Simulation summary

1. rhombohedral ordered GaSe₀.₅S₀.₅ (R3m, rhombohedral), Sb substituting for S (Sb_S), 1 out of 7: r2SCAN+D3(BJ) ΔE_sub 2.2 eV
2. calcium digermanide (CaGe₂), (11-20)-oriented film, ~10 Å thick, outermost Ca replaced by Ba: AM05 near-Fermi-level density of states (DOS, window half-width ≈ 0.2 eV) 0.431 states/eV per atom
3. monoclinic ordered Hf₀.₄Zr₀.₆Se₀.₈Te₁.₂ (Cm, monoclinic), free-standing 2D crystal, 2 monolayers: r2SCAN+D3(BJ) near-Fermi-level density of states (DOS, window half-width ≈ 0.2 eV) 0.143 states/eV per atom
4. MgLaAu4Zn2 (R-3m), neutral Mg vacancy, 32-atom cell, from the pure elements: DFT (PBEsol) (remark: doubtful) E_form 1.4 eV
5. tetragonal In2 La4 O1(100) surface (I4/mmm, tetragonal), slab thickness = 7.3 Å: HSE06 hybrid DFT (remark: doubtful: it includes the strain energy of another functional's geometry) surface formation energy 0.9 J/m²
6. Fr2Se3 (Cc), neutral Fr vacancy (7-fold site), 30-atom cell: r2SCAN meta-GGA total spin moment ms of the cell 1 Bohr magnetons, maximum site-projected spin moment 0.116 Bohr magnetons
7. tetragonal Br4 Mn1 Rb2 (I4/mmm, tetragonal): r2SCAN+rVV10 maximum site-projected spin moment 4.524 Bohr magnetons
8. monoclinic ordered MoS₁.₅Te₀.₅ (P2/m, monoclinic), free-standing 2D crystal, 1 ML: rVV10 (remark: doubtful) valence band maximum below the vacuum level 6.1 eV
9. cubic Co1 Cu1 Ir1 Si1 (F-43m, cubic), neutral Cu on the Ir site (Cu_Ir), supercell of 32 atoms: HSE06 hybrid DFT near-Fermi-level density of states (DOS, window half-width ≈ 0.4 eV) 0.282 states/eV per atom
10. wolframite-type gallium tantalate, Bi substituting for Ga (Bi_Ga), 1 out of 4: SCAN0 calculated largest energy gap near the Fermi level 4.737 eV, calculated electronic gap between occupied and empty levels 4.737 eV; vs experiment: undoped GaTaO4 (P2/c): band gap = 4.61 eV (powder, diffuse reflectance)
11. orthorhombic Al3 Y4 Zn3 (Amm2, orthorhombic): PET-MAD-S 1.6 (machine-learned potential) Hill-averaged shear modulus GH 41.17 GPa, aggregate Young's modulus Y (VRH) 100.5 GPa, ω_max(Γ) of the simulation cell 348.4 cm-1, enthalpy of mixing ΔH_mix from the Cmcm end members Y₂Al₃ and Y₂Zn₃ -12.48 meV/atom, νH 0.220, longitudinal wave speed cL in a polycrystal 4.892 km/s
12. In8Sn3 (C2/m), (110) surface, 13.0 Å film: PET-OMat-S (machine-learned potential) surface formation energy 0.3 J/m²
13. tetragonal N4 Nb1 Ti4(100) surface (I4/m, tetragonal), slab thickness = 13.3 Å: HSE03 calculated VBM–CBM gap 0.0 eV
14. MgC2 (P42/mnm), Re substituting for Mg, 1 in 16: rev-vdW-DF2 total spin moment ms of the cell 0.997 Bohr magnetons, maximum site-projected spin moment 0.690 Bohr magnetons
15. cubic Mn2 Nb1 Zr1(110) surface (Fm-3m, cubic), slab thickness = 8.7 Å: HSE06 hybrid DFT calculated VBM–CBM gap 0.0 eV
16. cubic calcium hexafluorotitanate (CaTiF₆) (Fm-3m, cubic), (110)-oriented surface, slab thickness = 11.6 Å: HSE06 hybrid DFT calculated VBM–CBM gap 6.0 eV
17. Ti2GaSi3 (Amm2), (010) surface, 7.1 Å film: r2SCAN meta-GGA near-Fermi-level density of states (DOS, window half-width ≈ 0.2 eV) 0.481 states/eV per atom
18. cubic Ba2 H6 Os1(111) surface (Fm-3m, cubic), slab thickness = 4.6 Å: HSE06 hybrid DFT distance between the top and bottom atomic planes of the slab 2.207 Å, shortest interatomic distance d_min 1.744 Å
19. orthorhombic La1 N1 Ni2 Sb1(100) surface (Cmcm, orthorhombic), slab thickness = 7.5 Å: MGGAC electron work function 4.1 eV
20. tetragonal Au1 Hf2 Rh2(100) surface (P4/mbm, tetragonal), slab thickness = 7.4 Å: DFT (PBEsol) mean distance to the closest neighbouring atom 2.668 Å, distance between the top and bottom atomic planes of the slab 5.969 Å, shortest interatomic distance d_min 2.614 Å
21. orthorhombic ordered Ga₀.₂Al₀.₈As₀.₂Sb₀.₈(100) surface (Imm2, orthorhombic), slab thickness = 4.3 Å: r2SCAN meta-GGA valence band maximum below the vacuum level 5.4 eV
22. Fr2RbLuF6 (Fm-3m), (110) surface, 10.2 Å film: vdW-DF2 calculated min. direct gap 4.109 eV
23. Cr1 W1, (001)-oriented film, ~12 Å thick, outermost W replaced by V: r2SCAN meta-GGA (remark: doubtful) near-Fermi-level density of states (DOS, window half-width ≈ 0.2 eV) 0.571 states/eV per atom, DOS spin polarization near EF 58.47 %, maximum site-projected spin moment 2.343 Bohr magnetons
24. CaMgAsO4F (C2/c), P substituting for O (3-fold site), 6.25% P: GW (G0W0@r2SCAN) calculated electronic gap between occupied and empty levels 3.069 eV
25. Ti2MoAlC2 (P63mc), neutral Al-on-Ti antisite (3-fold site), 48-atom cell: rev-vdW-DF2 near-Fermi-level density of states (DOS, window half-width ≈ 0.4 eV) 0.349 states/eV per atom
26. orthorhombic Ge2 Ir1 Pd1(100) surface (Pmn2₁, orthorhombic), slab thickness = 7.3 Å: DFT-LDA calculated VBM–CBM gap 0.0 eV
27. orthorhombic Mg2 O3 Sr1(100) surface (Immm, orthorhombic), slab thickness = 10.0 Å: HSE06 hybrid DFT calculated min. direct gap 3.692 eV
28. monoclinic Bi1 In2 Sb1 Te6 (Pm, monoclinic), free-standing 2D crystal, 1 ML: HSE06+D3 conduction band minimum below the vacuum level 4.4 eV
29. orthorhombic Mo1 Re1 S3 Te1 (Pmn2₁, orthorhombic): rVV10 ΔHf -0.5 eV/atom
30. monoclinic Ni2 Te3 Ti1 (P2₁/m, monoclinic): r2SCAN+D3(BJ) average volume per atom 22 Å^3/atom
31. tetragonal Cl4 Cs2 I2 Pd1(100) surface (I4/mmm, tetragonal), slab thickness = 4.0 Å: r2SCAN meta-GGA calculated VBM–CBM gap 1.3 eV
32. RhSn2 (I4/mcm): DFT (PBEsol) near-Fermi-level density of states (DOS, window half-width ≈ 0.2 eV) 0.393 states/eV per atom